First-principles data

Crystal; Symmetry; Case; experiment; Method; Volume [Å³ per atom]
BaV3S6I2; P321; -; -; r2SCAN+rVV10; 27.9
EuAlF5; C2/c; -; -; GGA-PBE; 15.2
Tm5AuN3; P4/mmm; -; -; r²SCAN; 17.0
Sc3Ni2In4; P-6; -; -; r²SCAN; 19.2
CsLuI3; P63/mmc; -; -; HSE; 44.1
Li2NiB3; P21/m; non-spin-polarized; -; r²SCAN; 9.7
Rb2ZrSnS4; C2/c; -; -; r2SCAN+rVV10; 26.3
Sc3CNCl2; P3m1; -; -; r2SCAN+rVV10; 15.9
Na2CaCrO4; Pmn21; -; -; r2SCAN+U; 14.3
Ti2Ta3Ir3; P63/mcm; -; -; r²SCAN; 16.4
GaTeCl; Pnnm; -; volume 28.80 Å³/atom (diffraction); r2SCAN+D4; 29.0
U2PtC2; I4/mmm; -; -; r2SCAN+rVV10; 15.7
RhPSe; Pca21; no spin; -; r²SCAN; 16.5
AgCo3CrS5; R3m; -; -; r²SCAN; 18.1
SrCdFe2O6; P21; -; -; r²SCAN; 10.9
K5Th2F13; Amm2; -; -; r²SCAN; 16.3